Computed values

When a two-dimensional structure of GeSnS2Se2 (uniaxially strained by -1.2% along a shortest lattice vector) is calculated with HSEsol, the calculated smallest direct gap is 1.316 eV.
When corundum-type In2O3 [R-3c] is calculated with HSE06@PBE, the calculated smallest direct gap is 2.404 eV. Experiment gives In2O3 (cubic, Ia-3) a band gap of 2.8 eV.
When Ta3NbO10 [Pmm2] (+1% biaxial strain in the (100) plane) is calculated with PBEsol, the calculated smallest direct gap is 2.389 eV.
When MgCdGe2O6 [R3] (lattice parameters set to MgCdSn2O6 values) is calculated with PBE, the calculated smallest direct gap is 1.225 eV.
We ran RPBE on cubic perovskite PbSnO3 [Pm-3m] and found that its calculated smallest direct gap is 1.146 eV. In experiments on PbSnO3 (Fd-3m), the band gap is 2.8 eV (powder, UV-vis diffuse reflectance).
We ran r²SCANh on Cu4CdCaSn2S8 [P-42m] and found that its calculated smallest direct gap is 1.198 eV.
We ran PBE on PbMg5SeTe5 [P3m1] and found that its calculated smallest direct gap is 1.663 eV.
We ran HSE06@PBE on CaMg2Sb2 [P-3m1] (ε_[11-20] = +0.5%, uniaxial) and found that its calculated smallest direct gap is 1.941 eV.